{"compound": "Ga2PtCuSr", "space_group": "I-4m2, no. 119", "method": "HSE", "calculated bandgap energy [eV]": 0.0}
{"compound": "Ir2Nb2Ca", "space_group": "I4/mmm, no. 139", "method": "MACE-MPA-0 (machine-learned potential)", "wavenumber of the lowest-lying optical phonon at the Brillouin zone centre (negative if imaginary) [1/cm]": 100.6}
{"compound": "RhMo4", "space_group": "R-3m, no. 166", "method": "vdW-DF-C09", "density of electronic states g(E) within roughly 0.2 eV on either side of the Fermi level [states/eV per atom]": 1.066}
{"compound": "InHg2KSe4", "space_group": "I222, no. 23", "method": "GGA-PBEsol", "remark": "without LO-TO splitting", "ω_max(Γ) [1/cm]": 238}
{"compound": "Ti2TaNbCu8", "space_group": "C2/m", "system": "+1% biaxial strain in the (010) plane", "method": "r2SCAN+SOC", "density of electronic states g(E) within roughly 0.4 eV on either side of the Fermi level [states/eV per atom]": 0.422}
{"compound": "GaInMg2Ag4", "space_group": "P4/mmm, no. 123", "method": "HSE", "calculated bandgap energy [eV]": 0.0}
{"compound": "Pb2Ge2STe3", "space_group": "R3m, no. 160", "system": "+3.6% biaxial strain in the (0001) plane, other dimensions held", "method": "HSE", "remark": "without LO-TO splitting", "ω_max(Γ) [1/cm]": 190}
{"compound": "In2GaAs2Sb", "space_group": "P3m1", "system": "-1.6% uniaxial strain along [0001]", "method": "HSE", "calculated bandgap energy [eV]": 0.0}
{"compound": "B2ClBr5", "space_group": "Pm, no. 6", "system": "at 2 GPa", "method": "rVV10", "remark": "without LO-TO splitting", "ω_max(Γ) [1/cm]": 852}
{"compound": "rock-salt InN", "space_group": "Fm-3m, no. 225", "system": "+3% uniaxial strain along [110], other dimensions held", "method": "SevenNet-l3i5 (machine-learned potential)", "remark": "without LO-TO splitting", "ω_max(Γ) [1/cm]": 276, "experiment": "InN (F-43m): highest zone-centre phonon = 457 cm⁻¹ (film, Raman scattering)"}
{"compound": "Be4Te3Se", "space_group": "Amm2, no. 38", "method": "HSE", "calculated bandgap energy [eV]": 2.6}
{"compound": "Al2In2N3P", "space_group": "Cm, no. 8", "method": "BEEF-vdW", "wavenumber of the lowest-lying optical phonon at the Brillouin zone centre (negative if imaginary) [1/cm]": 87.69}
{"compound": "TaLaBa2O6", "space_group": "R-3, no. 148", "method": "HSE", "calculated bandgap energy [eV]": 5.2}
{"compound": "RhAu2Sc3", "space_group": "P4/mmm, no. 123", "method": "mBEEF", "density of electronic states g(E) within roughly 0.2 eV on either side of the Fermi level [states/eV per atom]": 0.629}
{"compound": "Sr3SSe2", "space_group": "Immm", "method": "GGA-PBEsol", "total (electronic + ionic) dielectric constant": 12}
{"compound": "TaLaMg2O6", "space_group": "R-3, no. 148", "method": "LDA", "remark": "doubtful: it includes the strain energy of another functional's geometry", "ΔEf [eV/atom]": -3.3}